First-principles data

diantimony tritelluride (P$\bar{3}$m1), +3% [1$\bar{1}$00] uniaxial strain | rev-vdW-DF2 | volume: 33.9 Å^3/atom; vs measured: unstrained Sb2Te3 (R-3m): volume = 31.24 Å³/atom (diffraction)